Computed values

Q: What does AM05 give for 6H-carborundum (P63mc) (under 12 GPa pressure, initially P63mc polymorph no. 2)?
A: The calculated band gap is 1.89 eV.
Experiment gives SiC (6-layer polytype, P63mc) at ambient pressure a band gap of 3.02 eV (an indirect gap, less the exciton's binding energy, at 4.2 K, by photoluminescence).

Task: estimate the PBE result for BaPtSb (P-6m2).
Answer: density of states within about 0.2 eV of the Fermi level 0.665 states/eV per atom